{"formula": "r-BN", "sg": "R3m", "case": "sheet, 5 layers", "observed": "BN (hexagonal (h-BN), P63/mmc): smallest direct gap = 6.45 eV (film, doped, 300 K, photocurrent excitation spectroscopy)", "xc": "non-SCC DFTB+LJ (tight binding)", "computed direct gap Eg,dir [eV]": 3.938}
{"formula": "Pb3Si3N8", "sg": "No. 174", "xc": "PBEsol", "remark": "doubtful: it includes the strain energy of another functional's geometry", "ΔEf [eV atom⁻¹]": -0.1}
{"formula": "Ni3FeB4", "sg": "No. 38", "case": "(010)-oriented surface, 7.1 Å thick film", "xc": "SevenNet-l3i5 (machine-learned potential)", "surface energy σ [J/m²]": 2.2}
{"formula": "rocksalt magnesium sulfide", "sg": "No. 225", "case": "(001)-oriented surface, 7.8 Å thick film", "xc": "r2SCAN+rVV10", "computed E_gap [eV]": 3.4}
{"formula": "cadmium oxide", "case": "(001)-oriented film, ~12 Å thick", "xc": "PBEsol", "remark": "doubtful", "electronic DOS in a window of about ±0.2 eV centered on the Fermi energy [states/eV per atom]": 0.059}
{"formula": "MgZnTe2", "sg": "P3m1", "xc": "PBE0@PBE", "computed direct gap Eg,dir [eV]": 2.710}
{"formula": "Al2Mg3O6", "sg": "No. 160", "case": "neutral aluminum vacancy (V(Al)) (6-fold site), 44-atom supercell, referenced to the pure elements", "xc": "SevenNet-0 (machine-learned potential)", "defect formation energy [eV]": 9.8}
{"formula": "Al4GaInN6", "sg": "No. 8", "xc": "PET-OMat-S (machine-learned potential)", "volume [A^3/atom]": 12}
{"formula": "Ga2BP3", "sg": "No. 9", "xc": "LDA", "length of lattice vector a [Å]": 6.213, "b lattice parameter [Å]": 10.84, "c-axis lattice parameter [Å]": 6.155}
{"formula": "rutile (titanium dioxide)", "case": "(100)-oriented surface, 9.2 Å thick film", "observed": "TiO2 (P42/mnm): ionisation energy = 8 eV ((110) face)", "xc": "RPBE", "ionisation energy [eV]": 7.5}
{"formula": "MoWS3Se", "sg": "No. 8", "case": "isolated sheet, 3L", "xc": "PBEsol", "remark": "doubtful", "ionisation energy [eV]": 5.6}
{"formula": "Na4SnO4", "sg": "P-1", "case": "neutral Sn vacancy, 36-atom cell, from the pure elements", "xc": "MACE-MPA-0 (machine-learned potential)", "defect formation energy [eV]": 9.9}
{"formula": "bismuth disulfide", "sg": "No. 12", "case": "(001)-oriented surface, 22.0 Å thick film", "xc": "LDA", "remark": "doubtful: it includes the strain energy of another functional's geometry", "surface energy σ [J/m²]": 0.4}
{"formula": "Ti2Zr2NbHfN6", "sg": "No. 6", "case": "tin substituting for zirconium (Sn(Zr)) (site 1 of 2), 1-in-4 replacement", "xc": "PBEsol", "substitutional energy [eV]": 6.3}
{"formula": "ZnAg3", "sg": "No. 221", "xc": "PET-OMAD-S (machine-learned potential)", "volume [A^3/atom]": 16}
{"formula": "RhSb2Se8", "sg": "P-1", "xc": "PBE", "ΔEf [eV atom⁻¹]": -0.1}